formula & space group & theory & remark & result & experiment \\
\hline
LaAlO$_3$ & No. 63 & DFT-r2SCAN & - & theoretical hydrostatic deformation potential of the lowest direct gap (dE/d ln V) -3.12 eV; bulk modulus 117 GPa & LaAlO3 (R-3c): bulk modulus 190 GPa \\
Cs$_2$LiIr(CN)$_6$ & No. 225 & DFT-r2SCAN & - & theoretical hydrostatic deformation potential of the lowest direct gap (dE/d ln V) 0.01 eV; bulk modulus 28.0 GPa & - \\
LiScSiO4 & Pnma & DFT-r2SCAN & - & theoretical hydrostatic deformation potential of the lowest direct gap (dE/d ln V) -3.09 eV; bulk modulus 113 GPa & bulk modulus 118 GPa (olivine, single crystal, 300 K, isothermal, K' fixed at 4, high-pressure X-ray diffraction) \\
ZnFeO(AsO4) & P212121 & r²SCAN+U & - & theoretical hydrostatic deformation potential of the lowest direct gap (dE/d ln V) 0.19 eV; volume dependence of the magnetic moment, ∂ln m/∂ln V 0.04; bulk modulus 64.4 GPa & - \\
Y$_2$(SO$_4$)$_3$ & No. 167 & DFT-r2SCAN & - & theoretical hydrostatic deformation potential of the lowest direct gap (dE/d ln V) -2.78 eV; bulk modulus 40.9 GPa & - \\
As$_2$Te$_2$S & No. 166 & r²SCAN+rVV10 & - & theoretical hydrostatic deformation potential of the lowest direct gap (dE/d ln V) 3.45 eV; bulk modulus 31.7 GPa & - \\
Cs2CdFe(CN)6 & Fm-3m & DFT-r2SCAN & - & theoretical hydrostatic deformation potential of the lowest direct gap (dE/d ln V) -6.35 eV; bulk modulus 54.2 GPa & - \\
CaFeF5 & P21/c & r²SCAN+U & - & theoretical hydrostatic deformation potential of the lowest direct gap (dE/d ln V) 0.08 eV; volume dependence of the magnetic moment, ∂ln m/∂ln V 0.00; bulk modulus 53.5 GPa & - \\
AgGaGeSe4 & I-4 & r²SCAN+rVV10 & - & theoretical hydrostatic deformation potential of the lowest direct gap (dE/d ln V) -0.69 eV; bulk modulus 39.2 GPa & - \\
LaTa7O19 & P-6c2 & DFT-r2SCAN & - & theoretical hydrostatic deformation potential of the lowest direct gap (dE/d ln V) -1.46 eV; bulk modulus 201 GPa & - \\
SrBi$_2$SnS$_6$ & No. 146 & r²SCAN+rVV10 & - & theoretical hydrostatic deformation potential of the lowest direct gap (dE/d ln V) -1.13 eV; bulk modulus 58.4 GPa & - \\
HoTaO4 & P2/c & DFT-r2SCAN & 4f levels left out & theoretical hydrostatic deformation potential of the lowest direct gap (dE/d ln V) -0.66 eV; bulk modulus 158 GPa & - \\
huntite-type LaSc$_3$(BO$_3$)$_4$ & - & DFT-r2SCAN & - & theoretical hydrostatic deformation potential of the lowest direct gap (dE/d ln V) -5.88 eV; bulk modulus 153 GPa & - \\
Ba$_3$GaO$_4$F & No. 140 & DFT-r2SCAN & - & theoretical hydrostatic deformation potential of the lowest direct gap (dE/d ln V) -2.90 eV; bulk modulus 84.1 GPa & - \\
CaPdScO$_4$ & No. 15 & DFT-r2SCAN & - & theoretical hydrostatic deformation potential of the lowest direct gap (dE/d ln V) 0.25 eV; volume dependence of the magnetic moment, ∂ln m/∂ln V 0.64; bulk modulus 112 GPa & - \\
SrPTe$_3$ & No. 14 & r²SCAN+rVV10 & - & theoretical hydrostatic deformation potential of the lowest direct gap (dE/d ln V) 0.40 eV; bulk modulus 29.5 GPa & - \\
ZnS$_2$O$_7$ & No. 2 & DFT-r2SCAN & - & theoretical hydrostatic deformation potential of the lowest direct gap (dE/d ln V) -4.14 eV; bulk modulus 26.4 GPa & - \\
Cu2NiO3 & Pmmn & r²SCAN+U & - & theoretical hydrostatic deformation potential of the lowest direct gap (dE/d ln V) 0.04 eV; volume dependence of the magnetic moment, ∂ln m/∂ln V 0.12; bulk modulus 116 GPa & - \\
WMoSe4 & P-6m2 & r²SCAN+rVV10 & - & theoretical hydrostatic deformation potential of the lowest direct gap (dE/d ln V) -0.53 eV; bulk modulus 37.2 GPa & - \\
MgCdS$_2$ & No. 12 & DFT-r2SCAN & - & theoretical hydrostatic deformation potential of the lowest direct gap (dE/d ln V) -1.97 eV; bulk modulus 62.8 GPa & - \\
Mg$_2$MnSe$_3$ & No. 44 & r²SCAN+rVV10 & - & theoretical hydrostatic deformation potential of the lowest direct gap (dE/d ln V) -3.42 eV; volume dependence of the magnetic moment, ∂ln m/∂ln V 0.10; bulk modulus 52.2 GPa & - \\
C$_{10}$H$_{18}$MgN$_{12}$O$_6$ & No. 2 & r²SCAN+rVV10 & - & theoretical hydrostatic deformation potential of the lowest direct gap (dE/d ln V) 1.34 eV; bulk modulus 16.1 GPa & - \\
Ba$_3$LaInW$_2$O$_{12}$ & No. 160 & DFT-r2SCAN & - & theoretical hydrostatic deformation potential of the lowest direct gap (dE/d ln V) -4.85 eV; bulk modulus 131 GPa & - \\
BaMgSi & Pnma & DFT-r2SCAN & - & theoretical hydrostatic deformation potential of the lowest direct gap (dE/d ln V) -0.96 eV; bulk modulus 29.4 GPa & - \\